Computed values

According to r²SCAN, PtPd₂NiGe₄ (Pm) has a volume of 15.6 Å^3/atom. At the r²SCANh level, Pb₂SnZnS₄ (Pm) (at a pressure of 4 GPa) shows a computed electronic band gap of 1.45 eV. According to r²SCAN, Y₂TiMoCSi₂ (Cm) has a density of electronic states g(E) within roughly 0.2 eV on either side of the Fermi level of 0.558 states/eV per atom. At the HSE level, YGeSi (Cmcm) (remark: without LO-TO splitting) shows a highest phonon wavenumber at q = 0 (without LO–TO splitting) of 444 1/cm. According to optB88-vdW, Ge₂STe (R3m) ((0001) in-plane biaxial strain of +1.5%) (remark: without LO-TO splitting) has a highest phonon wavenumber at q = 0 (without LO–TO splitting) of 210 1/cm. At the r²SCAN+rVV10 level, PtSe2 (Pa-3) shows a volume of 19.6 Å^3/atom. As measured, PtSe2 (P-3m1) has a volume of 20.18 Å³/atom (diffraction). According to GGA-PBEsol, MnFe₅In₄ (P4/mmm) has a volume of 14.5 Å^3/atom. At the r²SCAN level, GeSiC (P3̄m1) shows a density of electronic states g(E) within roughly 0.2 eV on either side of the Fermi level of 0.164 states/eV per atom. At the r²SCAN level, Ni3In2Te2 (C2/m) (+1.5% biaxial strain in the (100) plane) shows a largest In–ligand distance in the first coordination shell of 2.704 Å and a strain perpendicular to the (100) plane of -1.564 %. According to GGA-PBEsol, ScTaCoSi2 (C2/m) (+1% biaxial strain in the (010) plane) has a density of electronic states g(E) within roughly 0.2 eV on either side of the Fermi level of 0.700 states/eV per atom, an E_strained − E_unstrained of 2.512 meV atom⁻¹ and an average in-plane stress (tensile positive) of 2.706 GPa. According to PET-MAD-S 1.6 (machine-learned potential), TlInS (C2/m) has a formation energy from the elements of -0.44 eV/atom. According to PET-OMat-S (machine-learned potential), Si₅Ge₄Sn (Imm2) has a Hill shear modulus of 45.98 GPa, a polycrystalline Young's modulus (Hill) of 112.5 GPa, a Poisson's ratio (Hill) of 0.224, a Vickers hardness (empirical model) of 6.943 GPa, a longitudinal acoustic velocity (polycrystalline average) of 5.716 km/s and a transverse elastic wave velocity in the polycrystal of 3.409 km/s. According to PET-OMAD-S (machine-learned potential), InZr₄TiN₄ (Cm) (remark: without LO-TO splitting) has a highest phonon wavenumber at q = 0 (without LO–TO splitting) of 605 1/cm. According to r²SCAN, V₂MnSn₅Si (C2) ((001) in-plane biaxial strain of +2.4%) has a volume of 20.1 Å^3/atom. At the HISS level, Pt₄AuNi₅ (P4/mmm) (nonmagnetic calculation) shows a density of electronic states g(E) within roughly 0.4 eV on either side of the Fermi level of 0.981 states/eV per atom. According to r²SCAN, SrAgAl₃Ga₃ (P4mm) ((100) in-plane biaxial strain of -1%) has a computed electronic band gap of 0.00 eV.